Calculations on Cr substituting for Fe (site 4 of 4) in Fe13Ge3 (Pm-3m) (7.69% Cr) with v2-sregTM (remark: doubtful) yield an average DOS within approximately ±0.4 eV of the Fermi level of 0.811 states/eV per atom, a degree of spin polarisation around E_F of -9.02 %, a total spin magnetic moment of the cell of 21.84 Bohr magnetons and a max. atomic spin moment m_s of 2.373 Bohr magnetons. Calculations on Ca5LaN4 (C2/m) with HSEsol yield a theoretical electronic band gap of 0.00 eV. Calculations on a V_O⁰ center (next to 2 Mg and 4 Zn) in ordered Mg0.25Zn0.75O (P21/m, no. 11) (supercell of 32 atoms) with M06-SX yield a theoretical width of the largest electronic gap close to E_F of 2.241 eV and a theoretical energy separation between the highest filled and lowest empty states of 2.241 eV. In experiments on Mg0.25Zn0.75O (alloy, P63mc), the band gap is 3.83 eV (film, optical absorption). With HSE06, we obtain for an Al_Pt⁰ center (4-fold site) in Sr2Pt3PdAl4 intermetallic (P-4m2, no. 115) (supercell of 30 atoms) an average DOS within approximately ±0.4 eV of the Fermi level of 0.405 states/eV per atom.